We ran PET-OMat-S (machine-learned potential) on In4Ir5Hf (P4/mmm) and found that its C44 is 73.37 GPa, its VRH Poisson's ratio is 0.338, its longitudinal sound velocity vl (polycrystalline) is 4.127 km/s, its S-wave velocity of the polycrystalline material is 2.040 km/s and its Debye temperature from elastic constants is 263.5 K.

We ran PET-OMat-S (machine-learned potential) on PdFeSb (P4/nmm) and found that its C44 is 12.20 GPa, its VRH Poisson's ratio is 0.397, its longitudinal sound velocity vl (polycrystalline) is 3.872 km/s, its S-wave velocity of the polycrystalline material is 1.603 km/s and its Debye temperature from elastic constants is 209.2 K.

When PtCo4Ti5 (P4/mmm) is calculated with SevenNet-l3i5 (machine-learned potential), the C44 is 38.69 GPa, the VRH Poisson's ratio is 0.411, the longitudinal sound velocity vl (polycrystalline) is 4.886 km/s, the S-wave velocity of the polycrystalline material is 1.902 km/s and the Debye temperature from elastic constants is 268.4 K.

When L12 Ir3Sc (Pm-3m) (under 2 GPa) is calculated with r²SCAN, the C44 is 184.6 GPa, the VRH Poisson's ratio is 0.303, the longitudinal sound velocity vl (polycrystalline) is 5.045 km/s, the S-wave velocity of the polycrystalline material is 2.684 km/s and the Debye temperature from elastic constants is 362.6 K.

When FeTi2ScO6 (R3) is calculated with SevenNet-l3i5 (machine-learned potential), the C44 is 23.59 GPa, the VRH Poisson's ratio is 0.400, the longitudinal sound velocity vl (polycrystalline) is 7.040 km/s, the S-wave velocity of the polycrystalline material is 2.873 km/s and the Debye temperature from elastic constants is 434.8 K.

We ran GGA-PBEsol on Al4Fe5Mn (P4/mmm) (remark: doubtful) and found that its C44 is 162.1 GPa, its VRH Poisson's ratio is 0.253, its longitudinal sound velocity vl (polycrystalline) is 7.416 km/s, its S-wave velocity of the polycrystalline material is 4.267 km/s and its Debye temperature from elastic constants is 629.2 K.

When Co2Fe2Si (R-3m) is calculated with GGA-PBEsol, the C44 is 98.12 GPa, the VRH Poisson's ratio is 0.294, the longitudinal sound velocity vl (polycrystalline) is 6.826 km/s, the S-wave velocity of the polycrystalline material is 3.689 km/s and the Debye temperature from elastic constants is 557.3 K.

We ran PET-OMAD-S+D3(BJ) (machine-learned potential) on In7P2As4Sb (R3m) and found that its C44 is 20.81 GPa, its VRH Poisson's ratio is 0.321, its estimated Vickers hardness (empirical correlation) is 3.577 GPa, its longitudinal sound velocity vl (polycrystalline) is 4.013 km/s, its S-wave velocity of the polycrystalline material is 2.060 km/s and its Debye temperature from elastic constants is 228.0 K.

When NbTiPt6 (P4/mmm) is calculated with MACE-MPA-0 (machine-learned potential), the C44 is 109.1 GPa, the VRH Poisson's ratio is 0.326, the longitudinal sound velocity vl (polycrystalline) is 4.658 km/s, the S-wave velocity of the polycrystalline material is 2.365 km/s and the Debye temperature from elastic constants is 315.5 K.

When Cu6Pt (R-3) is calculated with PET-OMat-S (machine-learned potential), the C44 is 39.81 GPa, the VRH Poisson's ratio is 0.360, the longitudinal sound velocity vl (polycrystalline) is 4.487 km/s, the S-wave velocity of the polycrystalline material is 2.095 km/s and the Debye temperature from elastic constants is 303.0 K.

When Hg3STe2 (P3m1) (in the unit cell of Cd3STe2) is calculated with GAM, the C44 is 9.69 GPa, the VRH Poisson's ratio is 0.371, the longitudinal sound velocity vl (polycrystalline) is 2.594 km/s, the S-wave velocity of the polycrystalline material is 1.175 km/s and the Debye temperature from elastic constants is 121.1 K.

We ran SevenNet-0 (machine-learned potential) on Ni5Ag2Sn (I4/mmm) and found that its C44 is 59.55 GPa, its VRH Poisson's ratio is 0.369, its longitudinal sound velocity vl (polycrystalline) is 4.402 km/s, its S-wave velocity of the polycrystalline material is 2.004 km/s and its Debye temperature from elastic constants is 281.6 K.

When RbBrF2 (R-3m) is calculated with GGA-PBEsol, the C44 is -1.09 GPa.

When Al2Y6CN (P4/mmm) is calculated with SevenNet-0 (machine-learned potential), the C44 is 26.76 GPa, the VRH Poisson's ratio is 0.298, the longitudinal sound velocity vl (polycrystalline) is 5.162 km/s, the S-wave velocity of the polycrystalline material is 2.767 km/s and the Debye temperature from elastic constants is 323.9 K.

We ran PET-OMAD-S (machine-learned potential) on Al4In3AsP6 (R3m) and found that its C44 is 29.65 GPa, its VRH Poisson's ratio is 0.296, its estimated Vickers hardness (empirical correlation) is 5.164 GPa, its longitudinal sound velocity vl (polycrystalline) is 5.644 km/s, its S-wave velocity of the polycrystalline material is 3.039 km/s and its Debye temperature from elastic constants is 356.0 K.

When Al4GaP4As (R3m) is calculated with PET-OMAD-S (machine-learned potential), the C44 is 35.96 GPa, the VRH Poisson's ratio is 0.276, the estimated Vickers hardness (empirical correlation) is 6.243 GPa, the longitudinal sound velocity vl (polycrystalline) is 6.681 km/s, the S-wave velocity of the polycrystalline material is 3.715 km/s and the Debye temperature from elastic constants is 447.4 K.

We ran DFT-LDA on Hf3Te2Se (R32) and found that its C44 is 125.7 GPa, its VRH Poisson's ratio is 0.264, its longitudinal sound velocity vl (polycrystalline) is 4.451 km/s, its S-wave velocity of the polycrystalline material is 2.519 km/s and its Debye temperature from elastic constants is 302.2 K.

When Zn2SSe (I-42d) is calculated with PET-OMat-S (machine-learned potential), the C44 is 42.35 GPa, the VRH Poisson's ratio is 0.286, the longitudinal sound velocity vl (polycrystalline) is 4.727 km/s, the S-wave velocity of the polycrystalline material is 2.587 km/s and the Debye temperature from elastic constants is 307.3 K.

When Ni2Ca3O6 (R-3c) is calculated with MACE-MPA-0 (machine-learned potential), the C44 is 56.09 GPa, the VRH Poisson's ratio is 0.276, the longitudinal sound velocity vl (polycrystalline) is 6.938 km/s, the S-wave velocity of the polycrystalline material is 3.859 km/s and the Debye temperature from elastic constants is 566.9 K.

When SrCd3Au4 (P3m1) is calculated with PET-OMAD-S (machine-learned potential), the C44 is 8.97 GPa, the VRH Poisson's ratio is 0.424, the longitudinal sound velocity vl (polycrystalline) is 2.540 km/s, the S-wave velocity of the polycrystalline material is 0.924 km/s and the Debye temperature from elastic constants is 111.3 K.

We ran MACE-MPA-0 (machine-learned potential) on Fe2Al3 (P-3m1) (remark: not the ground state) and found that its C44 is 60.02 GPa, its VRH Poisson's ratio is 0.308, its longitudinal sound velocity vl (polycrystalline) is 6.329 km/s, its S-wave velocity of the polycrystalline material is 3.334 km/s and its Debye temperature from elastic constants is 457.9 K.

When TlCuTe2 (P-4m2) is calculated with WC, the C44 is 22.09 GPa, the VRH Poisson's ratio is 0.344, the longitudinal sound velocity vl (polycrystalline) is 3.058 km/s, the S-wave velocity of the polycrystalline material is 1.490 km/s and the Debye temperature from elastic constants is 157.6 K.

When CuPt5 (P4/mmm) is calculated with PET-OMat-S (machine-learned potential), the C44 is 72.93 GPa, the VRH Poisson's ratio is 0.385, the longitudinal sound velocity vl (polycrystalline) is 3.892 km/s, the S-wave velocity of the polycrystalline material is 1.682 km/s and the Debye temperature from elastic constants is 229.4 K.

When Fe6ZrP4 (P-6m2) is calculated with SevenNet-0 (machine-learned potential), the C44 is 51.12 GPa, the VRH Poisson's ratio is 0.383, the longitudinal sound velocity vl (polycrystalline) is 5.575 km/s, the S-wave velocity of the polycrystalline material is 2.424 km/s and the Debye temperature from elastic constants is 361.8 K.

We ran SevenNet-l3i5 (machine-learned potential) on GaAg2AuLa4 (R-3m) and found that its C44 is 12.26 GPa, its VRH Poisson's ratio is 0.378, its longitudinal sound velocity vl (polycrystalline) is 3.005 km/s, its S-wave velocity of the polycrystalline material is 1.329 km/s and its Debye temperature from elastic constants is 147.6 K.

We ran GGA-PBEsol on CoSb2O6 (P-31m) and found that its C44 is 52.30 GPa, its largest atomic spin magnetic moment is 2.613 μB, its VRH Poisson's ratio is 0.322, its longitudinal sound velocity vl (polycrystalline) is 5.907 km/s, its S-wave velocity of the polycrystalline material is 3.027 km/s and its Debye temperature from elastic constants is 447.7 K. Measurements on CoSb2O6 (P42/mnm) find an ordered moment of 3.3 μB (powder, for Co, neutron diffraction).

When Mn3FeNi4 (P4/mmm) is calculated with PET-OMat-S (machine-learned potential), the C44 is 101.2 GPa, the VRH Poisson's ratio is 0.330, the longitudinal sound velocity vl (polycrystalline) is 5.277 km/s, the S-wave velocity of the polycrystalline material is 2.656 km/s and the Debye temperature from elastic constants is 387.2 K.

We ran PET-OMat-S (machine-learned potential) on Al3CrNi2O8 (R-3m) and found that its C44 is 49.96 GPa, its VRH Poisson's ratio is 0.331, its longitudinal sound velocity vl (polycrystalline) is 7.807 km/s, its S-wave velocity of the polycrystalline material is 3.922 km/s and its Debye temperature from elastic constants is 607.7 K.

We ran PET-OMat-S (machine-learned potential) on Pd6MnHf (P4/mmm) and found that its C44 is 92.74 GPa, its VRH Poisson's ratio is 0.306, its longitudinal sound velocity vl (polycrystalline) is 4.534 km/s, its S-wave velocity of the polycrystalline material is 2.395 km/s and its Debye temperature from elastic constants is 319.1 K.

We ran SevenNet-0 (machine-learned potential) on VNi5As (P4/mmm) and found that its C44 is 77.58 GPa, its VRH Poisson's ratio is 0.369, its longitudinal sound velocity vl (polycrystalline) is 5.754 km/s, its S-wave velocity of the polycrystalline material is 2.622 km/s and its Debye temperature from elastic constants is 381.3 K.

When Ce2CuO4 (I4/mmm) is calculated with MACE-MPA-0 (machine-learned potential), the C44 is 33.72 GPa, the VRH Poisson's ratio is 0.325, the longitudinal sound velocity vl (polycrystalline) is 5.457 km/s, the S-wave velocity of the polycrystalline material is 2.776 km/s and the Debye temperature from elastic constants is 389.7 K.

We ran PET-OMat-S (machine-learned potential) on Ce4CuIn3 (P4/mmm) and found that its C44 is 44.99 GPa and its VRH Poisson's ratio is 0.262.